First-principles data

monoclinic sodium pentazolate (C2/c), gap: G0W0 by the Bethe-Salpeter equation (on r2SCAN's bands, from G0W0's gap) -> calculated first bright exciton energy (based on the G0W0 gap) 7.05 eV
LiNb3O8 (P21/c) by r2SCANh -> calculated direct band gap 4.53 eV, calculated band gap with SOC 4.48 eV, density 5.03 g/cm³, formation energy with respect to competing phases -14 meV atom⁻¹; vs experiment: band gap 3.89 eV (powder, optical absorption edge), band gap 3.76 eV (powder, diffuse reflectance)
orthorhombic CsGaSCl2 (Immm) by hybrid DFT (HSE06) -> formation energy from the elements -1.49 eV/atom
tetragonal Mg2ZnV2O8 (I-4), temperature: 300 by hybrid DFT (HSE06) -> c-axis κl at room temperature obtained by solving the BTE at the HSE06 level 0.92 W/m·K
monoclinic BiSbAsTe3SI (Pm) by hybrid DFT (HSE06) -> calculated direct band gap 0.93 eV
cubic B4As3P (P-43m), temperature: 300 by Boltzmann equation in r2SCAN -> Tr(κL)/3 (r2SCAN, T = 300 K) 393.7 W/m·K, lattice thermal conductivity along the least conductive direction at room temperature (BTE, r2SCAN) 393.73 W/m·K, max-to-min anisotropy ratio of the phonon thermal conductivity at room temperature from r²SCAN BTE calculations 1.00, mean ratio of phonon line width to phonon frequency at room temperature (DFT-BTE, r2SCAN) 0.10 %, relative coherence contribution to the lattice thermal conductivity at room temperature (BTE, r2SCAN) 0.14 %
orthorhombic Cs2GeCl2F2(010) slab (Fmm2) by r2SCAN+rVV10 -> surface energy σ 0.16 J/m2
rhombohedral Ag2CoFeO4 (R-3m) by r2SCAN+U -> bulk elastic modulus 166 GPa